Simulation summary

rock salt indium monophosphide; LDA; density of states within about 0.2 eV of the Fermi level 0.535 states/eV per atom; mean Fermi velocity 7.492 10⁵ m/s
Y2SiWO8 in I-4, #82; SCAN (remark: doubtful); hole mass (harmonic mean over directions) 3.711 m_e
HfVSe4, sheet; GGA-PBEsol; spin polarisation near the Fermi level 72.18 %; largest spin moment on one atom 1.164 μB
SnPbSSe, sheet, -0.75% biaxial strain in its plane; GLLB-SC; mean electron effective mass 0.18 m_e
ordered ZnSe0.25Te0.75 in R3m, #160, under uniaxial strain of -1.5% in the [0001] direction; PET-MAD-S 1.6 (machine-learned potential); energy relative to the unstrained cell 1.615 meV/atom; uniaxial stress, positive in tension -1.264 GPa
MoReTe4 in P-6m2, #187; SCAN; density of states within about 0.2 eV of the Fermi level 0.341 states/eV per atom; spin polarisation near the Fermi level 66.38 %; largest spin moment on one atom 0.787 μB
In2Ga2AlAs5 in R3m, #160, +2% isotropic strain within the (0001) plane; GGA-PBEsol; energy relative to the unstrained cell 7.761 meV/atom; mean in-plane stress, positive in tension 2.474 GPa
scandium orthoaluminate (ScAlO3) in R32, #155; optB88-vdW (remark: doubtful); mean electron effective mass 1.88 m_e
GdIr4In2Si4 in I-42m, #121; PBE+U; lattice constant a 6.942 Å; lattice constant c 8.329 Å
nitratine (nitrate of soda) in R-3c, #167, at 4 gigapascals; r²SCAN (remark: doubtful); hole mass (harmonic mean over directions) 6.399 m_e
In2AlGaO6 in R3, #146, under +2.25% shear between [1-100] and [0001]; GGA-PBEsol; energy relative to the unstrained cell 1.293 meV/atom; shear stress 1.716 GPa
Cs2Sn2Cl3Br3 in Pmmm, #47; PBE+D3; volume 37.1 Å³/atom
K2MgPbO4 in F-43m, #216; mBJ (remark: doubtful); hole mass (harmonic mean over directions) 7.779 m_e
CuAu-ordered Ga0.5Al0.5N; HSEsol+SOC; computed band gap 3.88 eV
IrPtSi2 in P21/m, #11, -1.2% isotropic strain within the (001) plane; GGA-PBE; lattice constant a 5.408 Å; lattice constant b 3.536 Å; lattice constant c 6.158 Å; density 12.51 g/cm³; mean distance to the nearest neighbour 2.419 Å; shortest distance from Si to its first shell of neighbours 2.405 Å
wurtzite magnesium telluride in P63mc, #186, under uniaxial strain of +0.8% in the [0001] direction; GW (G0W0 from PBEsol); computed band gap 3.48 eV; vs lab value: unstrained MgTe (β, wurtzite, P63mc): band gap = 3.49 eV (direct)
Zn6SeTe5 in P-3m1, #164; PBEsol+D3 (remark: doubtful: it includes the strain energy of another functional's geometry); formation energy -0.20 eV/atom
MnCdCl4, two-dimensional (2D) nanosheet, at the lattice parameters of MgCdCl4; vdW-DF; electron affinity 4.48 eV
rutile-type chromium(IV) oxide; GGA-PBEsol; volume 9.3 Å³/atom; vs lab value: volume = 9.50 Å³/atom (diffraction)
NiCo9Al2 in P-3m1, #164, at 2.5 gigapascals; EAM (force field); volume 11.6 Å³/atom
VW4Ge3Si7 in Cm, #8, -1.2% isotropic strain within the (100) plane; GGA-PBEsol; volume 13.4 Å³/atom
SbB5N6 in Amm2, #38; PBE+D3(BJ); volume 10.4 Å³/atom
ordered Sn0.25Si0.75C in Cm, #8; PET-OMAD-S (machine-learned potential); formation energy 0.72 eV/atom
Li2NiTiS4 in P2/m, -1% uniaxial strain along [001]; PET-OMat-S (machine-learned potential); energy relative to the unstrained cell 0.379 meV/atom; uniaxial stress, positive in tension -0.710 GPa